First-principles data

According to r2SCAN+U, CoFeAu2O4 (R-3m) has a maximum magnetic moment on an individual atom of 3.96 Bohr magnetons, a spontaneous magnetization of 0.00 T and an energy by which FM order is favored over the best competing order of -8 meV per magnetic atom.
According to r2SCAN+U, manganese selenite (MnSeO3) (Pnma) has a maximum magnetic moment on an individual atom of 4.27 Bohr magnetons, a spontaneous magnetization of 0.00 T and an energy by which FM order is favored over the best competing order of -14 meV per magnetic atom. In the lab, it shows an ordered moment of 4.64 μB (for Mn, 2.6 K, neutron powder diffraction).
According to DFT (r2SCAN), CmVO4 (P21/c) has a maximum magnetic moment on an individual atom of 6.50 Bohr magnetons, a spontaneous magnetization of 0.00 T and an energy by which FM order is favored over the best competing order of -2 meV per magnetic atom.
At the DFT (r2SCAN) level, D03 CoFe3 shows a maximum magnetic moment on an individual atom of 2.87 Bohr magnetons, a spontaneous magnetization of 2.48 T, a Fermi-level spin polarization magnitude of 21 % and an energy by which FM order is favored over the best competing order of 290 meV per magnetic atom. When CoFe3 (phase not stated) is measured, the saturation magnetisation is 2.504 T (298 K).
At the r2SCAN+rVV10 level, PdSr2Ba6 (Fm-3m) (remark: the magnetic order is undecided) shows a maximum magnetic moment on an individual atom of 0.02 Bohr magnetons, a spontaneous magnetization of 0.02 T and a Fermi-level spin polarization magnitude of 15 %.
According to DFT (r2SCAN), MnTiB4 (P6/mmm) has a maximum magnetic moment on an individual atom of 2.81 Bohr magnetons, a spontaneous magnetization of 0.00 T, a Fermi-level spin polarization magnitude of 0.00 % and an energy by which FM order is favored over the best competing order of -13.9 meV per magnetic atom.
At the DFT (r2SCAN) level, distrontium iridium tetroxide (Sr2IrO4) (Pbam) shows a maximum magnetic moment on an individual atom of 0.45 Bohr magnetons, a spontaneous magnetization of 0.00 T, a Fermi-level spin polarization magnitude of 0.00 % and an energy by which FM order is favored over the best competing order of -1.6 meV per magnetic atom. When Sr2IrO4 (I41/acd) is measured, the ordered moment is 0.3 μB (for Ir) and the saturation moment per atom is 0.02 μB (weak ferromagnetic net moment from canted spins).
At the DFT (r2SCAN) level, Sc3MnC4 (Immm) shows a maximum magnetic moment on an individual atom of 2.56 Bohr magnetons, a spontaneous magnetization of 0.00 T, a Fermi-level spin polarization magnitude of 0.00 % and an energy by which FM order is favored over the best competing order of -43 meV per magnetic atom.
At the r2SCAN+U level, FeCa4O5 (C2/m) (remark: the magnetic order is undecided) shows a maximum magnetic moment on an individual atom of 3.55 Bohr magnetons, a spontaneous magnetization of 0.36 T and an energy by which FM order is favored over the best competing order of 0.0 meV per magnetic atom.
At the DFT (r2SCAN) level, Sr4V3O10 (I4/mmm) (remark: the magnetic order is undecided) shows a maximum magnetic moment on an individual atom of 0.86 Bohr magnetons and a Fermi-level spin polarization magnitude of 98 %.
At the r2SCAN+rVV10 level, Hf4MnS8 (F-43m) shows a maximum magnetic moment on an individual atom of 4.09 Bohr magnetons, a spontaneous magnetization of 0.00 T, a Fermi-level spin polarization magnitude of 0.00 % and an energy by which FM order is favored over the best competing order of -8 meV per magnetic atom.
According to DFT (r2SCAN), iron telluride (FeTe) (Cmme) has a maximum magnetic moment on an individual atom of 3.10 Bohr magnetons and a spontaneous magnetization of 0.00 T. When FeTe (P4/nmm) is measured, the ordered moment is 2 μB (for Fe, approximate value, slight excess Fe, neutron diffraction).